Simulation summary

Crystal	Symmetry	System	measured	Functional	Remark	Result
scandium monosulfide	P63/mmc	(10-10) surface	-	r²SCAN	-	vacuum work function 3.6 eV
Ta5Co	Cmmm	(001) surface	-	r²SCAN	-	surface energy per unit area 2.7 J/m²
RhSe2Cl7	P21/c	-	-	r²SCAN+rVV10	-	theoretical density 3.23 g/cm3; ΔE vs. competing phases 16 meV per atom; cohesive energy (E_coh) 2.67 eV/atom
K2Co3V2O8(OH)2	C2/m	-	-	r²SCAN+U	-	V/N 12 Å3/atom
Lu3Ru2Cd	P4/mmm	-	-	r²SCAN+rVV10	-	shear modulus μ 48 GPa; Young's modulus of elasticity 124 GPa
ScInTe2	R-3m	-	-	r²SCAN+rVV10	-	V/N 30 Å3/atom
Pt2Sn3	P63/mmc	-	-	r²SCAN	-	formation energy -0.5 eV/atom
Sn4(CO3)I6·H2O	P21/m	(110) surface	-	r²SCAN+rVV10	-	ionization potential (semilocal DFT) 5.68 eV; semi-local DFT electron affinity (EA) 3.41 eV
Rb2ZnGeTe4	I-42m	-	-	r²SCAN+rVV10	-	theoretical density 5.09 g/cm3; ΔE vs. competing phases -8 meV per atom; cohesive energy (E_coh) 2.90 eV/atom
Ta7S12	C2/m	-	-	r²SCAN+rVV10	-	layer exfoliation energy 27.09 meV/Å^2
RbCu3S2	C2/m	-	-	r²SCAN	-	calculated bandgap energy 0.8 eV
Sn5Te6	R-3m	(0001) surface	-	the study of adsorption in HSE06+D4 (starting from r²SCAN's structures)	-	HSE06+D4 adsorption energy of hydrogen 0.56 eV
Cd16Zn7SnSe16S8	Pm	-	-	HSEsol	-	V/N 25 Å3/atom
PrCo4B	P6/mmm	-	saturation moment per atom 0.85 μB (CeCo4B type)	r²SCAN	4f moments left out; the magnetic order is undecided	magnetic moment 0.7 μB/atom
Lu3BiSe2	P-3m1	-	-	r²SCAN+rVV10	-	theoretical density 10.24 g/cm3; ΔE vs. competing phases 43 meV per atom; cohesive energy (E_coh) 5.11 eV/atom; density of states at the Fermi energy 0.37 per eV per atom
CdZnSi2P4	I-4	-	-	r²SCAN with spin-orbit coupling	-	ΔE_valley (VBM, r2SCAN) 0.000 meV
AlWCl8	Cmcm	-	-	r²SCAN	-	formation energy -1.3 eV/atom
molybdic oxide	Pbcn	-	MoO3 (molybdite, orthorhombic, Pnma): density 4.692 g/cm³ (294 K); MoO3 (orthorhombic alpha-MoO3, Pnma): smallest direct gap 3.2 eV (nanostructure, diffuse reflectance spectroscopy); MoO3 (α, orthorhombic): band gap 3.0 eV (bulk, approximate value)	HSE	-	calculated smallest direct gap 2.69 eV; calculated band gap with SOC 2.68 eV; theoretical density 4.24 g/cm3
La4Ni3Ru	Pmm2	-	-	r²SCAN	-	theoretical density 7.57 g/cm3; ΔE vs. competing phases 41 meV per atom; cohesive energy (E_coh) 4.75 eV/atom; density of states at the Fermi energy 0.72 per eV per atom
Sc3AlO	Pm-3m	(100) surface	-	r²SCAN+rVV10	-	surface energy per unit area 1.5 J/m²
discandium carbide	R-3m	no spin	-	r²SCAN	-	theoretical density 3.18 g/cm3; cohesive energy (E_coh) 5.80 eV/atom; density of states at the Fermi energy 0.643 per eV per atom
Na3Y(CO3)3	Ama2	(010) surface	-	r²SCAN+rVV10	-	surface energy per unit area 0.8 J/m²
Na32Mn7TaO32	P1	-	-	r²SCAN+U	the magnetic order is undecided	maximum magnetic moment on an individual atom 3.12 μB; μ_0M_s 0.26 T; ferromagnetic stabilization energy relative to the lowest competing magnetic order 1 meV per magnetic atom
HgInAsSe	R3m	N on Se's site	-	a hydrogen-like model (on r²SCAN+rVV10's band mass)	a hydrogen-like estimate	defect acceptor charge transition level (CTL) relative to EV from the HSE06 hybrid functional 0.02 eV; deepest defect level from the nearest band edge (HSE06) 0.02 eV
Sc2Pt3Si5	Ibam	(101) surface	-	r²SCAN	on (101), C next to Pt and Sc, H to Pt	r2SCAN energy of CH4 fragments coadsorbed on neighboring sites 0.64 eV
Ca5Zr3F22	P21212	zinc interstitial	-	the study of a defect (r²SCAN, against HSE06's band edges)	-	defect formation energy E_f (EF at midgap, most favorable chemical potentials) -0.01 eV; interstitial formation energy at mid-gap (elemental reference) -0.01 eV
Hf5Se	P-1	no spin	-	r²SCAN	-	V/N 21 Å3/atom
CsMo3Te3	P63/m	-	-	r²SCAN+rVV10	-	formation energy -0.6 eV/atom
Sc11RhW12O48	P2/m	-	-	r²SCAN+U	-	V/N 12 Å3/atom
FeSbTe	P21/c	-	-	r²SCAN	-	magnetic moment 0.0 μB/atom
LaMgPd	P-62m	-	-	r²SCAN	-	magnetic moment 0.0 μB/atom
Fe5Co6Al	Immm	-	-	r²SCAN	-	theoretical density 7.99 g/cm3; ΔE vs. competing phases 1 meV per atom; cohesive energy (E_coh) 4.88 eV/atom; density of states at the Fermi energy 0.19 per eV per atom